DFT results

HSE06 run on PtC2O2Cl2 (No. 28) finished: calculated E_g^dir = 3.51 eV
HSE06 run on PbPoS3 (No. 161) finished: calculated E_g^dir = 1.22 eV
HSE06 run on Cu2ZnTiTe4 (No. 144) finished: calculated E_g^dir = 2.05 eV
HSE06 run on Y3IrO6 (No. 148) finished: calculated E_g^dir = 3.85 eV
HSE06 run on MgHgZn2S4 (I-42m) finished: calculated E_g^dir = 2.69 eV
HSE06 run on MgZr4N6 (No. 5) finished: calculated E_g^dir = 1.88 eV, density = 5.61 g/cm³
r2SCAN+rVV10 run on NbS3Cl (No. 10), without spin polarization finished: calculated E_g^dir = 1.30 eV
r2SCAN run on KTaMoO6 (P3) finished: calculated E_g^dir = 3.60 eV, calculated band gap including spin-orbit coupling = 3.56 eV
r2SCAN+U run on Cs2Ni2W3O12 (No. 12) finished: calculated E_g^dir = 1.72 eV
HSE06 run on Mn2GeTe4 olivine finished: calculated E_g^dir = 0.39 eV
HSE06 run on BiAs3O6 (No. 212) finished: calculated E_g^dir = 4.68 eV, calculated band gap including spin-orbit coupling = 4.34 eV, density = 4.79 g/cm³, formation energy ΔE_cp relative to the most competing phases = 17 meV atom⁻¹
r2SCAN run on B2O3 (No. 9) finished: calculated E_g^dir = 7.59 eV
HSE06 run on PbSb2Te4 (No. 166) finished: calculated E_g^dir = 0.61 eV
r2SCAN run on LiNbCoGa (No. 216) finished: calculated E_g^dir = 1.37 eV, calculated band gap including spin-orbit coupling = 1.01 eV
HSE06 run on Sr3TiGeO7 (No. 107) finished: calculated E_g^dir = 3.86 eV
r2SCAN+D4 run on Ge2As2Se5 (P-3m1) finished: calculated E_g^dir = 0.58 eV
HSE06 run on Sr3Bi4CdO12 (P1) finished: calculated E_g^dir = 2.26 eV, density = 7.74 g/cm³, formation energy ΔE_cp relative to the most competing phases = 38 meV atom⁻¹
HSE06 run on orthorhombic SnSe (No. 62) finished: calculated E_g^dir = 1.02 eV [experiment: smallest direct gap 1.05 eV (orthorhombic layered Pmcn, 300 K, polarised white-light reflection/transmission)]
HSE06 run on weberite-type Y3TaO7 (No. 20) finished: calculated E_g^dir = 5.43 eV
r2SCAN+rVV10 run on rock-salt CdS (No. 225) finished: calculated E_g^dir = 2.46 eV [experiment: CdS (P63mc): band gap 2.53 eV (298 K)]
HSE06 run on HfZrO4 (No. 4) finished: calculated E_g^dir = 5.85 eV, calculated band gap including spin-orbit coupling = 5.68 eV
HSE06+D3 run on Sb2Se3 (Pnma) finished: calculated E_g^dir = 1.36 eV, density = 6.22 g/cm³, formation energy ΔE_cp relative to the most competing phases = -53 meV atom⁻¹ [experiment: smallest direct gap 1.22 eV, density 5.81 g/cm³ (orthorhombic)]
r2SCANh run on InGa2Ta3N8 (No. 212), without spin polarization finished: calculated E_g^dir = 1.43 eV, density = 9.11 g/cm³
HSE06 run on CdBe2Te3 (No. 9) finished: calculated E_g^dir = 2.98 eV
HSE06 run on Pr3HfAs2F7 (P63/mmc) (remark: 4f levels left out) finished: calculated E_g^dir = 1.35 eV
r2SCAN run on ZnGaGeN3 (No. 4) finished: calculated E_g^dir = 2.23 eV [experiment: ZnGaGeN3 (alloy, P63mc): band gap 3.03 eV (diffuse reflectance)]
HSE06 run on Ga3GeSbAs2 (No. 44) finished: calculated E_g^dir = 0.66 eV
HSE06 run on CaLa2Al2O7 (No. 139) finished: calculated E_g^dir = 4.72 eV, calculated band gap including spin-orbit coupling = 4.30 eV, density = 5.70 g/cm³, formation energy ΔE_cp relative to the most competing phases = 46 meV atom⁻¹
HSE06 run on Cs2WO2Cl4 (No. 44) finished: calculated E_g^dir = 4.17 eV, calculated band gap including spin-orbit coupling = 4.09 eV
HSE06+D3 run on KLaSn3Te5 (No. 160) finished: calculated E_g^dir = 1.03 eV, density = 5.88 g/cm³, formation energy ΔE_cp relative to the most competing phases = 31 meV atom⁻¹
r2SCAN+U run on Ba3Ti3O8 (No. 2) finished: calculated E_g^dir = 0.53 eV
HSE06 run on Ti2SnO6 (No. 162) finished: calculated E_g^dir = 4.03 eV, density = 5.37 g/cm³, formation energy ΔE_cp relative to the most competing phases = 61 meV atom⁻¹